DFT results

Mg6SbAs3 (No. 8), point defect V_Mg⁰ (site 6 of 6), 30-atom cell, from the pure elements by DFT (PBE) -> E_f 1.97 eV
In3GaSe2S2 (R3m), Cl substituting for Se (next to 3 In), 1 in 8 by PBE+D3(BJ) -> energy of substitution 0.27 eV
SnSiGe2 (No. 160) by LAK (remark: doubtful: it includes the strain energy of another functional's geometry) -> formation energy per atom 0.12 eV atom⁻¹
Ta3W4Mo (No. 25), point defect Nb_Ta (12-fold site), 16.7% Nb by DFT (PBEsol) -> unit-cell edge length a 5.110 Å, lattice constant b 5.130 Å, lattice constant c 5.070 Å, mean dopant–neighbour distance over the 12 closest atoms 2.857 Å, relative change in mean atomic volume -0.046 %
Pd2Ni5 (No. 12) by DFT-LDA -> electronic DOS in a window of about ±0.2 eV centered on the Fermi energy 1.682 states/eV per atom, spin polarisation in the vicinity of the Fermi level -68.64 %, largest local magnetic moment (spin contribution) 0.652 Bohr magnetons
rock salt tin selenide by DFT (PBEsol) -> K_0 59 GPa; vs experiment: SnSe (GeS-type orthorhombic (Phase I), Pnma): bulk modulus = 39.8 GPa (powder, 300 K, EOS fit to synchrotron XRD P-V data)
BaCaF2Cl2 (No. 99), point defect S_F, 1 in 8 by SevenNet-0 (machine-learned potential) -> energy of substitution 5.07 eV
MoAl5 (P6322), (10-10) surface, 4.3 Å film by DFT (PBE) -> mean NN distance 2.648 Å, slab thickness between the outermost nuclei 2.974 Å, shortest nearest-neighbor distance 2.615 Å
vacancy-ordered double perovskite rubidium hexachlorostannate (No. 225) by r2SCAN meta-GGA (remark: doubtful: it includes the strain energy of another functional's geometry) -> formation energy per atom -1.76 eV atom⁻¹; vs experiment: formation enthalpy = -1529 kJ/mol, or -1.761 eV/atom (powder, 298 K, solution calorimetry)
LuNi2Si2 (No. 139), point defect Lu_Ni⁰, under -1% of biaxial strain in the (001) plane, 25-atom cell, from the pure elements by MACE-MPA-0 (machine-learned potential) -> E_f 2.50 eV
rock-salt LaTe (Fm-3m) by WC -> electronic DOS in a window of about ±0.2 eV centered on the Fermi energy 0.737 states/eV per atom, average v_F 6.076 10⁵ m/s
GaAlAsSb (No. 156) by rSCAN (remark: doubtful: it includes the strain energy of another functional's geometry) -> formation energy per atom -0.32 eV atom⁻¹
AlVC2 (No. 160), point defect Al_i⁰, 28-atom cell, from the pure elements by MACE-MPA-0 (machine-learned potential) -> E_f -0.62 eV
manganese disulfide (MnS2) (No. 227), (001) slab, 4.7 Å film by DFT (PBEsol) -> theoretical bandgap energy 0.00 eV; vs experiment: bulk MnS2 (Pa-3): band gap = 2.0 eV (approximate value quoted from Zhou et al.)
orthorhombic palladium monogermanide, (001) slab, 12.7 Å film by r2SCAN meta-GGA (remark: doubtful: it includes the strain energy of another functional's geometry) -> E_surf 1.32 J m-2
zinc blende ZnS (No. 216), point defect Br_S, 1 in 16 by MACE-MPA-0 (machine-learned potential) -> energy of substitution 0.36 eV